{"compound": "Pd2Si", "space_group": "Fm-3m", "system": "+0.5% biaxial strain in the (001) plane", "lab value": "unstrained Pd2Si (P-62m): volume 13.94 Å³/atom (diffraction)", "method": "PBE", "cell volume per atom [A^3/atom]": 16}
{"compound": "InSbO₂S₂", "space_group": "Cmmm", "method": "PBE", "density ρ [g/cm³]": 5.094, "⟨d_NN⟩ [Å]": 2.221, "a-axis lattice constant [Å]": 6.761, "unit-cell parameter b [Å]": 9.141, "lattice constant c [Å]": 3.510, "average nearest-neighbor distance at the 2-coordinate Sb site [Å]": 2.066}
{"compound": "InAl₂Sb₃", "space_group": "Imm2", "method": "GW (G₀W₀@PBEsol)", "calculated band gap E_g [eV]": 1.2}
{"compound": "Tb₂NiB₁₀", "space_group": "Pbam", "method": "PBE", "cell volume per atom [A^3/atom]": 10}
{"compound": "Ba₂TiPbO₆", "space_group": "Fm3̄m", "system": "-1.2% biaxial strain parallel to (001)", "method": "PET-OMat-S (machine-learned potential)", "strain energy per atom [meV/atom]": 3.430, "⟨σ_∥⟩ (tension positive) [GPa]": -3.204}
{"compound": "Zr5Al2C3", "space_group": "R-3m", "system": "on the lattice of Ti5Al2C3", "method": "PBE", "remark": "doubtful", "N(E) within ~0.2 eV of E_F [states/eV per atom]": 0.551}
{"compound": "rock-salt zinc(II) oxide", "system": "+1.5% biaxial strain parallel to (001)", "lab value": "unstrained ZnO (P63mc): volume 11.90 Å³/atom (293 K, diffraction)", "method": "LDA", "cell volume per atom [A^3/atom]": 9}
{"compound": "WMoSe₄", "system": "free-standing 2D crystal, +1% in-plane biaxial strain", "method": "PBE", "calculated band gap E_g [eV]": 1.4}
{"compound": "Pt3Se4Te2", "space_group": "P-3m1", "system": "P-3m1 order with 33% unlike pairs", "method": "PBE+D3(BJ)", "enthalpy of formation [eV per atom]": -0.4}
{"compound": "CoNiAl₂", "space_group": "P4/mmm", "system": "+1.5% shear, axes [100] and [001]", "method": "PW91", "magnetic moment per atom [μB/atom]": 0.1}
{"compound": "FeBrCl", "space_group": "P4/nmm", "method": "WC", "maximum local spin moment [μ_B]": 3.558}
{"compound": "Tl₂HgBiF₆", "space_group": "Fm3̄m", "method": "optB88-vdW", "calculated band gap E_g [eV]": 0.0}
{"compound": "Pb₃GeSSe₂Te", "system": "free-standing 2D crystal, ε = +1.5% along the shortest lattice translation, zero transverse strain", "method": "PBE", "remark": "doubtful", "distance from Pb to its farthest first-shell neighbor [Å]": 3.213}
{"compound": "ZnBi₂PbO₆", "space_group": "R3", "method": "LDA", "hole effective mass m_h* harmonically averaged over directions [m_e]": 2.611}
{"compound": "ZrTi₄N₅", "space_group": "Immm", "system": "pressure: 1.5 GPa", "method": "AM05", "cell volume per atom [A^3/atom]": 10}
{"compound": "C15 YIr₂", "space_group": "Fd3̄m", "lab value": "band gap 0 eV (a metal, no gap)", "method": "r2SCAN", "calculated band gap E_g [eV]": 0.0}
{"compound": "Ba₂NdSbO₆", "space_group": "R3̄", "method": "r2SCAN+D3(BJ)", "remark": "4f moments left out", "magnetic moment per atom [μB/atom]": 0.0}
{"compound": "Mn2SnS4", "space_group": "Cmmm", "system": "+1.2% biaxial strain in the (001) plane", "method": "WC", "magnetic moment per atom [μB/atom]": 0.0}
{"compound": "Zr₂SSe₃", "space_group": "P3m1", "method": "r2SCAN+rVV10", "calculated band gap E_g [eV]": 0.4}
{"compound": "Sr₂ZrNbO₆", "space_group": "P4/m", "method": "vdW-DF-C09", "N(E) within ~0.2 eV of E_F [states/eV per atom]": 0.250}
{"compound": "Sr₂MgWSe₆", "space_group": "I4/m", "method": "r2SCAN", "remark": "doubtful", "N(E) within ~0.2 eV of E_F [states/eV per atom]": 0.230}
{"compound": "HgPb₃STe₃", "space_group": "Pmm2", "method": "LDA", "VRH shear modulus G [GPa]": 21.98, "isotropic Young's modulus in the Voigt–Reuss–Hill (VRH) scheme [GPa]": 55.86}
{"compound": "Sc₄YN₅", "space_group": "I4/mmm", "system": "+1% [001] uniaxial strain", "method": "PBE", "cell volume per atom [A^3/atom]": 12}
{"compound": "SrTiO3", "space_group": "R3m", "lab value": "SrTiO3 (isometric, Pm-3m): density 5.13 g/cm³ (single crystal)", "method": "PBEsol", "density ρ [g/cm³]": 5.135, "⟨d_NN⟩ [Å]": 2.078, "a-axis lattice constant [Å]": 5.515, "lattice constant c [Å]": 6.758, "average nearest-neighbor distance at the 12-coordinate Sr site [Å]": 2.758}
{"compound": "SnTeSe", "system": "free-standing 2D crystal, same cell size and shape as WTeSe", "method": "PBE", "N(E) within ~0.2 eV of E_F [states/eV per atom]": 0.257}
{"compound": "Ni₅Ge₃", "space_group": "C2/c", "system": "pressure: 20 GPa", "method": "PBEsol", "cell volume per atom [A^3/atom]": 11}
{"compound": "SnGe₂SiO₈", "space_group": "C2/m", "system": "-1% [001] uniaxial strain", "method": "PBEsol", "average electron effective mass [m_e]": 0.26}
{"compound": "half-Heusler TiNiSi", "lab value": "TiNiSi (Pnma): volume 13.19 Å³/atom (diffraction)", "method": "PBEsol", "cell volume per atom [A^3/atom]": 14}
{"compound": "InGaAlAs₃", "space_group": "P3m1", "method": "PBE", "cell volume per atom [A^3/atom]": 26}
{"compound": "MnTe₂ (manganese ditelluride)", "space_group": "Pa3̄", "lab value": "ordered moment 5 μB (cubic, for Mn, 4.2 K)", "method": "revPBE", "N(E) within ~0.4 eV of E_F [states/eV per atom]": 0.572, "spin polarisation near the Fermi level [%]": -3.42, "maximum local spin moment [μ_B]": 3.914}
{"compound": "NbSe₂ (niobium diselenide)", "system": "free-standing 2D crystal", "method": "PBEsol", "a-axis lattice constant [Å]": 3.422, "⟨d_NN⟩ [Å]": 2.588, "vertical height h between the lowest and highest atoms [Å]": 3.344}
{"compound": "NbPI", "space_group": "P-6m2", "system": "on the lattice of CrPI", "method": "rev-vdW-DF2", "N(E) within ~0.2 eV of E_F [states/eV per atom]": 0.890}